DFT results

Compound, Space group, Case, Theory, Remark, Highest zone-center phonon frequency [cm⁻¹], measured
H6 Hf1 K2, P-62m, (0001) plane strained biaxially by +1.5%, BLYP, without LO-TO splitting, 1356, -
zirconium orthosilicate (ZrSiO4), P6_3mc, -, DFT (PBEsol), without LO-TO splitting, 1107, "ZrSiO4 (zircon, tetragonal, I41/amd): highest zone-centre phonon = 1008 cm⁻¹ (Raman spectroscopy)"
YV2Ga2, I4/mmm, -, PET-OMat-S (machine-learned potential), without LO-TO splitting, 258, -
As1 Ba1 O3, Fm-3m, -, r2SCAN meta-GGA, without LO-TO splitting, 580, -